Simulation summary

Cu2CrSiSe4 in #31, +1.2% (100) biaxial strain
functional: r²SCAN
length of lattice vector a: 7.958 Å
b-axis lattice constant: 6.599 Å
c: 6.638 Å
calculated density: 4.983 g cm⁻³
mean NN distance: 2.355 Å
minimum distance from Si to its nearest neighbors: 2.297 Å

C6H8N2O2 in #14
functional: r²SCAN+D3(BJ)
length of lattice vector a: 3.966 Å
b-axis lattice constant: 8.880 Å
c: 8.805 Å
calculated density: 1.533 g cm⁻³
mean NN distance: 1.162 Å
angle β between the conventional lattice vectors a and c: 101.8 degrees
experiment: a = 3.997, b = 8.918, c = 8.925 Å (single crystal, 173 K, single-crystal X-ray diffraction, on the paper's own axes)

CoNi5 in #189
functional: GGA-PBEsol
length of lattice vector a: 4.244 Å
c: 3.999 Å
calculated density: 9.382 g cm⁻³
mean NN distance: 2.446 Å
minimum distance from Ni to its nearest neighbors: 2.444 Å
longest Ni bond length in the first coordination shell: 2.453 Å

FePd7 in I4/mmm
functional: GGA-PBEsol
length of lattice vector a: 3.854 Å
c: 15.38 Å
calculated density: 11.64 g cm⁻³
mean NN distance: 2.690 Å

C18H10Cl2O2S2 in #2, at 0.5 GPa
functional: HSE06+D3
length of lattice vector a: 3.868 Å
b-axis lattice constant: 8.749 Å
c: 11.17 Å
calculated density: 1.739 g cm⁻³
mean NN distance: 1.263 Å
minimum distance from O to its nearest neighbors: 1.224 Å
experiment: C18H10Cl2O2S2 (P-1): a = 3.861, b = 8.825, c = 11.232 Å (single crystal, 130 K, single-crystal X-ray diffraction, on the paper's own axes)

Bi2Sn3Sb6 in #160, at 1 GPa
functional: r²SCAN
length of lattice vector a: 4.385 Å
c: 59.99 Å
calculated density: 7.502 g cm⁻³
mean NN distance: 3.003 Å
minimum distance from Bi to its nearest neighbors: 3.021 Å
longest Bi bond length in the first coordination shell: 3.368 Å

LuZnPO in #166, -1.2% [0001] uniaxial strain
functional: HSE
length of lattice vector a: 3.854 Å
c: 29.66 Å
calculated density: 7.504 g cm⁻³
mean NN distance: 2.274 Å
minimum distance from O to its nearest neighbors: 2.192 Å
longest O bond length in the first coordination shell: 2.288 Å

RhZn2Ga in #11, +0.5% (001) biaxial strain
functional: r²SCAN
length of lattice vector a: 5.223 Å
b-axis lattice constant: 4.154 Å
c: 5.291 Å
calculated density: 8.919 g cm⁻³
mean NN distance: 2.503 Å
minimum distance from Zn to its nearest neighbors: 2.430 Å

TiNi4Zn2Ge in P4/mmm, P4/mmm order with 67% unlike pairs
functional: r²SCAN
length of lattice vector a: 4.243 Å
c: 5.376 Å
calculated density: 8.340 g cm⁻³
mean NN distance: 2.504 Å

Sc8Fe3RuPd4 in #139
functional: r²SCAN
length of lattice vector a: 6.429 Å
c: 12.80 Å
calculated density: 6.617 g cm⁻³
mean NN distance: 2.740 Å
minimum distance from Sc to its nearest neighbors: 2.703 Å
longest Sc bond length in the first coordination shell: 3.413 Å

MgIr4Ga3 in #166, at 8 GPa
functional: GGA-PBEsol
length of lattice vector a: 4.236 Å
c: 20.70 Å
calculated density: 15.53 g cm⁻³
mean NN distance: 2.555 Å
mean distance between the Ir site and its first-shell neighbors: 2.693 Å

Co5NiS8 in #216
functional: r²SCAN
length of lattice vector a: 9.276 Å
calculated density: 5.075 g cm⁻³
mean NN distance: 2.166 Å